Within DFT (r2SCAN), SrSi2 [R-3m, #166] is found to have a lowest optical phonon at the zone centre (negative if imaginary) of 129.5 cm⁻¹.
Within EAM (force field), PdPt3 [R-3m, #166] is found to have a bulk modulus of 273 GPa.
Nb2CN [Imm2, #44] ((001) plane strained biaxially by +0.5%) was studied in DFT (PBE), where its lattice constant a equals 3.022 Å, its lattice constant b equals 5.763 Å, its lattice constant c equals 5.194 Å, its density equals 7.776 g/cm³, its mean distance to the nearest neighbour equals 2.236 Å and its shortest distance from C to its first shell of neighbours equals 2.248 Å.
Cs3NbO8 [I-42m, #121] was studied in DFT (PBEsol), where its calculated band gap equals 2.87 eV.
Within DFT (PBEsol), CuCoAl2 [P4/mmm, #123] (with the lattice vectors of TiCoAl2) (remark: doubtful) is found to have a net magnetic moment of 0.05 μB/atom.
Within PBE+D4, beta-SbO2 [C2/c] (+3% uniaxial strain along [100]) is found to have an energy relative to the unstrained cell of 7.016 meV/atom and a uniaxial stress, positive in tension of 5.551 GPa.
NaO [Pm-3m] was studied in DFT (PBE), where its volume equals 11.7 Å³/atom. Measurements on NaO (P-62m) find a volume of 12.40 Å³/atom (diffraction).
ScGaSe2Te [R3m] was studied in PBE+D3(BJ), where its volume equals 24.2 Å³/atom.
Within DFT (PBE), LiZnP [F-43m, #216] ((001) plane strained biaxially by +2%) (remark: doubtful) is found to have a static dielectric constant of 17.2. In experiments on unstrained LiZnP (zincblende, F-43m), the static permittivity is 9.6.
GaScO3 [P3m1] was studied in DFT (PBE) (remark: doubtful: it includes the strain energy of another functional's geometry), where its formation energy equals -2.48 eV/atom.
Within PET-OMAD-S (machine-learned potential), Sc8AlBN10 [R-3m, #166] is found to have a lowest optical phonon at the zone centre (negative if imaginary) of -513.0 cm⁻¹.
WCoGe [P-62m, #189] ((10-10) plane strained biaxially by -2%) was studied in DFT (PBEsol), where its lattice constant c equals 3.746 Å, its density equals 13.47 g/cm³, its mean distance to the nearest neighbour equals 2.373 Å, its shortest distance from W to its first shell of neighbours equals 2.509 Å, its longest distance from W to its first shell of neighbours equals 3.188 Å and its strain normal to the (10-10) plane equals 2.315 %.